Simulation summary

| Formula | Space group | System | Method | Remark | Result | lab value |
|---|---|---|---|---|---|---|
| magnesium indium arsenide MgIn$_{2}$As$_{2}$ | #194 | (0001)-oriented surface, 8.6 Å thick film | DFT-LDA | - | work function 4.03 eV | - |
| lanthanum aluminum antimonide La$_{6}$AlSb$_{2}$ | #189 | (10$\bar{1}$0)-oriented surface, 22.0 Å thick film | HSE | - | calculated electronic band gap 0.00 eV | - |
| (100)-oriented Ga$_{2}$MgSiN$_{4}$ surface | #121 | 9.1 Å thick film | N12 | - | ionization potential 5.70 eV | - |
| (001)-oriented ordered Sn$_{0.5}$Ge$_{0.5}$O$_{2}$ surface | #12 | 14.8 Å thick film | HSE | - | ⟨d$_{NN}$⟩ 1.912 angstrom; distance between the top and bottom atomic planes of the slab 14.20 angstrom; minimum distance between any two atoms 1.830 angstrom | - |
| Ga5P2As2Sb | C2 | (100) surface, 17.9 Å film | HSE | - | calculated smallest direct gap 1.635 eV | - |
| intermetallic Mg$_{2}$ZrPt$_{3}$ | #123 | - | r²SCAN | - | density of states N(E) averaged over approximately E$_{F}$ ± 0.4 eV 0.488 states/eV per atom | - |
| (100)-oriented intermetallic Ca$_{2}$Ir$_{2}$In surface | #127 | 13.7 Å thick film | PET-OMAD-S (machine-learned potential) | - | surface energy γ 1.09 J/m^2 | - |
| Zr6AuGa | Pm-3 | neutral Ga vacancy, 32-atom cell | HSE | - | density of states N(E) averaged over approximately E$_{F}$ ± 0.4 eV 0.775 states/eV per atom | - |
| intermetallic VPtGa | #63 | neutral platinum vacancy, cell size N$_{atoms}$ = 24 | mBEEF | - | density of states N(E) averaged over approximately E$_{F}$ ± 0.4 eV 0.612 states/eV per atom; net magnetic moment of the simulation cell (spin only) 0.000 μB; maximum local spin moment 2.138 μB | - |
| CoS$_{2}$O$_{6}$F$_{2}$ (cobalt(II) fluorosulfate) | #147 | - | r²SCAN | - | magnetization M 0.27 μB/atom | - |
| MgSc5Pt4 | P4/mmm | (101) surface, 9.8 Å film | HSE | doubtful: it includes the strain energy of another functional's geometry | surface energy γ 1.63 J/m^2 | - |
| stannite SnHgCu$_{2}$Se$_{4}$ | - | - | HSE | - | calculated electronic band gap 0.32 eV | band gap 0.17 eV (stannite, 300 K, direct) |
| simple hexagonal graphite (carbon) | - | - | ωB97X | - | calculated largest energy gap near the Fermi level 2.532 eV; calculated gap between the highest occupied and lowest unoccupied levels 2.532 eV | C (diamond, Fd-3m): band gap 5.4 eV (0 K) |
| barium ruthenium oxide Ba$_{2}$Ru$_{7}$O$_{18}$ | #2 | oxygen-site aluminum (site 3 of 9), 1-in-18 replacement | r²SCAN | - | density of states N(E) averaged over approximately E$_{F}$ ± 0.4 eV 0.519 states/eV per atom | - |
| CaAu2In2 | I4/mmm | - | HISS | - | calculated electronic band gap 0.00 eV | - |
| iridium germanide IrGe | #62 | - | GGA-PBEsol | - | average volume per atom 15.4 Å³/atom | volume 15.37 Å³/atom (diffraction) |